First-principles data

According to PBE0@PBE, a two-dimensional structure of ordered GaTe0.5Se0.25S0.25 (remark: doubtful) has an E_vac − E_VBM of 5.59 eV.

At the rSCAN level, WMo2TaTe8 [Pm] (remark: doubtful: it includes the strain energy of another functional's geometry) shows a ΔE_f of -0.24 eV/atom.

At the vdW-DF2 level, ordered Hg0.5Zn0.5S [P6_3mc] shows a K_0 of 49 GPa.

According to PBEsol, MgSiO3 [C2/m] has a shortest bond length from Si to its first coordination sphere of 1.624 Å and a maximum first-shell bond length around silicon of 1.624 Å.

According to revPBE, AlNi2Cu2 [R-3m] has a theoretical band-gap energy of 0.00 eV.

According to r²SCAN, MgCd2MnS4 [Pm] (+5.4% shear deformation between [100] and [001]) has a maximum atom-resolved spin moment of 4.243 μB.

According to r²SCAN, Tl5CrF9 [Pmc2_1] has a maximum atom-resolved spin moment of 2.040 μB.

According to HSE06, ordered Zr0.5Ti0.5SSe [P3m1] (-4.5% (0001) biaxial strain) has a theoretical band-gap energy of 0.00 eV.

At the HSE06@PBE level, AlBN2 [P-62m] (pressurized to 2 GPa) shows a theoretical smallest valence-to-conduction band gap at the same k-point of 3.744 eV.

At the GFN1-xTB (tight binding) level, 3R-tungsten disulfide [R3m] (remark: doubtful: it relaxed to a cell whose proportions differ from the given one's by over 8%) shows a Hill-averaged shear modulus G_H of 38.57 GPa, a Young's modulus (Voigt–Reuss–Hill average) of 95.88 GPa, a total energy per atom referenced to the 2H (trigonal prismatic) polymorph of -1.12 meV atom⁻¹ and a polycrystalline Poisson's ratio ν (Hill average) of 0.243. Experimentally, WS2 (P63/mmc) has a Young's modulus of 302.4 GPa (monolayer).

At the PBE level, ordered Ge1.5Si1.5N4 [R3] (-1.2% (0001) biaxial strain) shows a cell length a of 9.323 Å, a unit-cell edge length c of 5.831 Å, a D_calc of 4.701 g/cm3, a mean nearest-neighbor separation of 1.764 Å, a shortest bond length from Si to its first coordination sphere of 1.734 Å and a maximum first-shell bond length around silicon of 1.781 Å.

According to LDA, silicon carbide (SiC) [P3m1] (remark: doubtful: it relaxed to a cell whose proportions differ from the given one's by over 8%) has a volume of 10.3 Å³ per atom. When SiC (24-layer polytype, R3m) is measured, the volume is 10.37 Å³/atom (diffraction).

According to PBEsol, ordered Sc2Hf0.5Zr0.5O5 [Amm2] (-1.5% equibiaxial strain in (001), other strain components zero) (remark: doubtful: the differences between the cells may be largely numerical noise or rounding) has an effective mass of electrons of 2.27 m₀.

According to PET-MAD-S 1.6 (machine-learned potential), magnesium metagermanate ilmenite (under uniaxial strain of -0.75% in the [11-20] direction) has a strain energy per atom of 0.532 meV atom⁻¹ and a uniaxial normal stress (compression negative) of -2.315 GPa.

At the PBEsol level, Ce4AuAgCu2 [Pmmm] shows a N(E) within ~0.2 eV of E_F of 2.317 states/eV per atom.

According to HSE06, ordered RuGe0.5Si0.5 [P2_1] (under uniaxial strain of +0.75% in the [010] direction) (remark: doubtful: the step to a band edge, which was taken from another method's bands, may not hold here) has a theoretical smallest valence-to-conduction band gap at the same k-point of 0.707 eV. In the lab, unstrained RuGe0.5Si0.5 (alloy, P213) shows a band gap of 0.2 eV (electrical transport).

At the PBE+D3(BJ) level, Mo4S5Se3 [Pm] (-0.8% biaxial strain in the (001) plane) shows a maximum first-shell bond length around sulfur of 2.402 Å and a strain component in the direction normal to (001) of 0.306 %.

According to PBEsol, MnZnO3 [R32] has a net spin moment of 0.00 μ_B/atom.

According to GW (G₀W₀@PBE), zinc-blende cadmium selenide (pressurized to 2 GPa) has a theoretical smallest valence-to-conduction band gap at the same k-point of 1.362 eV. In the lab, CdSe (sphalerite, F-43m) at ambient pressure shows a band gap of 1.7 eV (300 K, direct).

According to PBEsol, HfZr5N6 [P2/m] (-1.2% (001) biaxial strain) has a cell length a of 5.500 Å, a lattice constant b of 3.173 Å, a unit-cell edge length c of 7.949 Å, a D_calc of 8.602 g/cm3, a mean nearest-neighbor separation of 2.248 Å and a shortest bond length from Zr to its first coordination sphere of 2.256 Å.

At the HSE06 level, ScB3O6 [C2] shows a theoretical smallest valence-to-conduction band gap at the same k-point of 6.476 eV.

At the LAK level, Fe2PtNi [Pmmm] (-1.6% (010) biaxial strain) shows a net spin moment of 1.74 μ_B/atom.

At the HSE06 level, Ba3ZrTi2O9 [Amm2] shows a theoretical smallest valence-to-conduction band gap at the same k-point of 4.057 eV.

At the PBE level, cubic LAO [Pm-3m] (under uniaxial strain of +3% in the [001] direction) shows a D_calc of 6.329 g/cm3, a mean nearest-neighbor separation of 2.062 Å, a shortest bond length from Al to its first coordination sphere of 1.891 Å, a maximum first-shell bond length around aluminum of 1.962 Å and an average lateral strain of -0.771 %. In the lab, unstrained LaAlO3 (rhombohedral perovskite, R-3c) shows a density of 6.51 g/cm³.

According to r²SCAN, Cd3SeTe2 [Imm2] (remark: doubtful: it includes the strain energy of another functional's geometry) has a ΔE_f of -0.61 eV/atom.

At the MEAM (force field) level, Fe [I4/mmm] (-0.5% biaxial strain in the (001) plane) shows a volume of 11.6 Å³ per atom. Experimentally, unstrained Fe (Im-3m) has a volume of 11.64 Å³/atom (10 K, diffraction).

At the r²SCAN level, Mg5ZnSe6 [P4/mmm] shows an effective mass of electrons of 0.37 m₀.

According to PBE, NbTiV2Si4 [Pmmm] (+2% biaxial strain in the (010) plane, other dimensions held) has a N(E) within ~0.2 eV of E_F of 0.724 states/eV per atom.

At the r²SCAN level, Ba3CrTaO7 [I4mm] shows a maximum atom-resolved spin moment of 2.800 μB.

At the PBE0@PBE level, berlinite (AlPO4) [P3121] (-2.4% biaxial strain in the (11-20) plane) shows a theoretical band-gap energy of 8.61 eV. Experimentally, unstrained AlPO4 (phase not stated) has an optical gap of 8.1 eV.

At the PBE level, Mg5ZnO6 [C2/m] (-0.75% biaxial strain in the (010) plane) (remark: doubtful) shows a directional harmonic mean hole mass ⟨1/m_h*⟩⁻¹ of 2.622 m₀.

According to PBEsol, Ta5TiC6 [Cmmm] (-1.5% uniaxial strain along [100]) has a volume of 10.7 Å³ per atom.